{"compound": "FeAl", "space_group": "P4/mmm, no. 123", "method": "r²SCAN+rVV10", "site magnetic moment (max.) [μ_B]": 2.23, "saturation magnetic polarisation J_s [T]": 0.00, "magnitude of the spin polarisation P at the Fermi energy [%]": 0.00, "E(lowest non-FM order) − E(FM) [meV per magnetic atom]": -99.3, "experimental value": "FeAl (Pm-3m): ordered moment = 0 μB (for Fe)"}
{"compound": "CoIr2Be", "space_group": "P4/mmm", "method": "r2SCAN meta-GGA", "site magnetic moment (max.) [μ_B]": 2.22, "saturation magnetic polarisation J_s [T]": 0.00, "magnitude of the spin polarisation P at the Fermi energy [%]": 0.00, "E(lowest non-FM order) − E(FM) [meV per magnetic atom]": -17.1}
{"compound": "ZrCoPd2", "space_group": "P42/mmc", "method": "r2SCAN meta-GGA", "site magnetic moment (max.) [μ_B]": 1.85, "saturation magnetic polarisation J_s [T]": 0.31, "magnitude of the spin polarisation P at the Fermi energy [%]": 43, "E(lowest non-FM order) − E(FM) [meV per magnetic atom]": 10}
{"compound": "Cr2Te2O9", "space_group": "C2/c, no. 15", "method": "r²SCAN+rVV10", "site magnetic moment (max.) [μ_B]": 2.19, "saturation magnetic polarisation J_s [T]": 0.00, "magnitude of the spin polarisation P at the Fermi energy [%]": 0.00, "E(lowest non-FM order) − E(FM) [meV per magnetic atom]": -7.6}
{"compound": "B20 FeGe", "method": "r2SCAN meta-GGA", "site magnetic moment (max.) [μ_B]": 2.26, "saturation magnetic polarisation J_s [T]": 0.00, "magnitude of the spin polarisation P at the Fermi energy [%]": 0.00, "E(lowest non-FM order) − E(FM) [meV per magnetic atom]": -16.3, "experimental value": "ordered moment = 1 μB (for Fe), saturation moment per atom = 0.5 μB (cubic B20)"}
{"compound": "EuPtTiTe5", "space_group": "P-1, no. 2", "method": "r2SCAN meta-GGA", "remark": "the magnetic order is undecided", "site magnetic moment (max.) [μ_B]": 6.85, "saturation magnetic polarisation J_s [T]": 0.32, "E(lowest non-FM order) − E(FM) [meV per magnetic atom]": 1}
{"compound": "Co2Fe2VO6(PO4)", "space_group": "C2", "method": "r²SCAN+U", "site magnetic moment (max.) [μ_B]": 3.95, "saturation magnetic polarisation J_s [T]": 0.00, "E(lowest non-FM order) − E(FM) [meV per magnetic atom]": -74}
{"compound": "Mn13Pd7Ga", "space_group": "Imm2, no. 44", "method": "r2SCAN meta-GGA", "site magnetic moment (max.) [μ_B]": 3.95, "saturation magnetic polarisation J_s [T]": 0.15, "magnitude of the spin polarisation P at the Fermi energy [%]": 2, "E(lowest non-FM order) − E(FM) [meV per magnetic atom]": -250}
{"compound": "Nb3Mn", "space_group": "Cmmm, no. 65", "method": "r2SCAN meta-GGA", "remark": "the magnetic order is undecided", "site magnetic moment (max.) [μ_B]": 3.29, "saturation magnetic polarisation J_s [T]": 0.03, "magnitude of the spin polarisation P at the Fermi energy [%]": 2, "E(lowest non-FM order) − E(FM) [meV per magnetic atom]": -23}
{"compound": "Cu3IrO5", "space_group": "P2/m, no. 10", "method": "r2SCAN meta-GGA", "site magnetic moment (max.) [μ_B]": 0.57, "saturation magnetic polarisation J_s [T]": 0.02, "magnitude of the spin polarisation P at the Fermi energy [%]": 17, "E(lowest non-FM order) − E(FM) [meV per magnetic atom]": -27}
{"compound": "Mg2CrBi", "space_group": "Cmcm, no. 63", "method": "r²SCAN+rVV10", "site magnetic moment (max.) [μ_B]": 3.19, "saturation magnetic polarisation J_s [T]": 0.00, "magnitude of the spin polarisation P at the Fermi energy [%]": 0.00}
{"compound": "Li7Mn9Rh7O32", "space_group": "Cm, no. 8", "method": "r²SCAN+U", "remark": "the magnetic order is undecided", "site magnetic moment (max.) [μ_B]": 2.70, "saturation magnetic polarisation J_s [T]": 0.55, "E(lowest non-FM order) − E(FM) [meV per magnetic atom]": 0.0}
{"compound": "FeI3", "space_group": "Fd-3m, no. 227", "method": "r²SCAN+U+rVV10", "site magnetic moment (max.) [μ_B]": 3.82, "saturation magnetic polarisation J_s [T]": 0.00, "E(lowest non-FM order) − E(FM) [meV per magnetic atom]": -110}
{"compound": "MnSnO3", "space_group": "R3c, no. 161", "method": "r2SCAN meta-GGA", "site magnetic moment (max.) [μ_B]": 4.11, "saturation magnetic polarisation J_s [T]": 0.00, "E(lowest non-FM order) − E(FM) [meV per magnetic atom]": -32}
{"compound": "MgNiGe3As4", "space_group": "P3m1", "method": "r²SCAN+rVV10", "remark": "the magnetic order is undecided", "site magnetic moment (max.) [μ_B]": 0.42, "saturation magnetic polarisation J_s [T]": 0.00, "magnitude of the spin polarisation P at the Fermi energy [%]": 1, "E(lowest non-FM order) − E(FM) [meV per magnetic atom]": 3}
{"compound": "LaMn3AlN4", "space_group": "P2/m, no. 10", "method": "r2SCAN meta-GGA", "site magnetic moment (max.) [μ_B]": 3.51, "saturation magnetic polarisation J_s [T]": 0.01, "magnitude of the spin polarisation P at the Fermi energy [%]": 8, "E(lowest non-FM order) − E(FM) [meV per magnetic atom]": -361}